| Formula | Space group | Functional | Result | expt. |
|---|---|---|---|---|
| Na2Ti6O13 | C2/m | r²SCAN | net spin moment 0.0 μ_B/atom | - |
| MgPtI6 | P-31m | r²SCAN+rVV10 | formation energy per atom -0.5 eV/atom | - |
| InPS₄ | #82 | HSE06+D3 | volume 23 Å³ per atom | volume 23.87 Å³/atom (diffraction) |
| scandium selenide Sc₂Se₃ | #148 | r²SCAN | formation energy per atom -1.9 eV/atom | - |